NaSb₃O₈ (P2) was studied in r2SCAN, where its net moment equals 0.00 μB per atom.
Within HSE06, Cu₂CaS₂ (P3̄m1) is found to have a volume of 17.7 Å³ per atom.
Within PBE, MnNaRb₂F₆ (I4/mmm) is found to have a volume of 16.1 Å³ per atom. Measurements on it find a volume of 15.15 Å³/atom (diffraction).
ZnAgF₅ (C2/c) was studied in r2SCAN, where its density equals 4.66 g/cm³, its energy above competing phases equals 6 meV/atom and its cohesive energy equals 3.03 eV/atom.
NpK₂O₄ (I4/mmm) was studied in PBE, where its energy of formation equals -2.48 eV per atom. In experiments on NpK2O4 (phase not stated), the formation enthalpy is -2.6419 eV/atom (298.15 K).
Within r²SCANh, kesterite Ag2ZnGeS4 (I-4) is found to have a theoretical least direct gap of 2.16 eV, a density of 4.66 g/cm³ and an energy above competing phases of -20 meV/atom. Experiment gives Ag2ZnGeS4 (tetragonal) a density of 4.6799 g/cm³ (calculated from X-ray cell). Experiment gives Ag2ZnGeS4 (tetragonal, I-42m) a band gap of 2.5 eV.
Within r2SCAN, Pt₂Te₃ (R3̄m) (wavelength: 633, thickness: 10) is found to have a least plasma energy over polarisations of 2.44 eV, a reflectance at 633 nm of 69 %, a plasmonic quality −ε1/ε2 at 633 nm of 0.45, a lightness L* of 86, a redness a* of -1 and a yellowness b* of 8.
Mg6ZnMnO8 (P4/mmm) was studied in r²SCAN+U, where its volume equals 9.6 Å³ per atom.
thallium cobalt trichloride (P6₃/mmc) was studied in r²SCAN+U, where its spin polarisation of a current along its best direction equals 0.0 %, its largest altermagnetic splitting equals 0.00 eV, its mean altermagnetic splitting equals 0.000 eV and its lead of the best altermagnetic order over the best other equals -0.5 meV per magnetic atom.
Within r2SCAN, PbFCl-type europium(II) fluoride bromide is found to have a density of 6.45 g/cm³, an energy above competing phases of -60 meV/atom and a cohesive energy of 4.75 eV/atom.
Within r2SCAN, ReLaN₃ (Pm3̄m) is found to have a volume of 12.3 Å³ per atom.
Within PBE, FeMnNaH₇ (Imm2) is found to have a density of 2.84 g/cm³, an energy above competing phases of 55 meV/atom and a cohesive energy of 2.58 eV/atom.
Within r²SCAN+U, AgCoF3 (Cmmm) is found to have a largest atomic moment of 2.53 μB, a magnetisation of 0.00 T and a lead of parallel spins over the best other order of -31.5 meV per magnetic atom.
rutile FeF2 (P42/mnm) (element: Fe) was studied in r²SCAN+U (U by linear response), where its band gap by r2SCAN with its own U alone equals 4.42 eV.
Within r²SCAN+rVV10, BeH3BO4 (P1) is found to have a volume of 6.8 Å³ per atom.
Within r²SCAN+rVV10, CsMn2AsS (Cmcm) is found to have a theoretical least direct gap of 1.29 eV.
Within PBEsol+DMFT at 600 K with a fixed double counting, paramagnetic, CaLuMn4Si4 (P4/mmm) is found to have a paramagnet's gap by DMFT of 0.0 eV, a largest instantaneous local moment along one axis by DMFT of 2.98 μB and a paramagnet's largest lasting local moment along one axis by DMFT of 2.5 μB.
Within r2SCAN, Eu₃LiN₂ (R3̄m) is found to have a volume of 22.4 Å³ per atom.
Within r2SCAN, CoMnB₂ (P2₁/m) is found to have a largest atomic moment of 2.15 μB, a magnetisation of 0.00 T, a size of the spin polarisation at Fermi level of 0.0 % and a lead of parallel spins over the best other order of -10.1 meV per magnetic atom. Experimentally, Co0.5Mn0.5B (alloy, Pnma) has a saturation moment per atom of 0.4245 μB (VSM).
Within r2SCAN, Be₂CuPt (P2₁) is found to have a volume of 10.9 Å³ per atom.
Within r2SCAN, GaMoMn₂ (I4/mmm) is found to have a density of 7.98 g/cm³, a cohesive energy of 3.82 eV/atom and a states at Fermi level of 0.477 per eV per atom.
Within r²SCAN+rVV10, MgWN2 (P63/mmc) is found to have a shear modulus of 219 GPa and a Young's modulus of 522 GPa.
CeOCl (P4/nmm) was studied in r²SCAN+U, where its energy of formation equals -3.51 eV per atom. As measured, CeOCl (P4/nmm) has a formation enthalpy of -1002 kJ/mol (powder, average of published experimental values).
K₂CS₃ (C2/c) was studied in r2SCAN, where its density equals 1.59 g/cm³ and its cohesive energy equals 3.67 eV/atom.
Pb₂OF₂ (P4₂/nmc) was studied in r2SCAN, where its net moment equals 0.00 μB per atom.
AuCsI₂Cl (I4/mmm) was studied in PBE, where its net moment equals 0.00 μB per atom.
Within r²SCAN+rVV10, Ga₃O₄F (P3̄) is found to have a volume of 10.0 Å³ per atom.
Within PBE0, KSeF₅ (I4mm) is found to have a theoretical band gap of 7.62 eV.
Ce3In (Pm-3m) was studied in r2SCAN, where its energy of formation equals -0.34 eV per atom.
Within r2SCAN, CuTl₂F₄ (Cmce) is found to have an energy of formation of -1.91 eV per atom.
BaP2N4 (P-31m) was studied in r2SCAN, where its shear modulus equals 68 GPa and its Young's modulus equals 172 GPa.
Within HSE06, BaBiO(BO3) (C2/m) is found to have a theoretical band gap of 3.82 eV.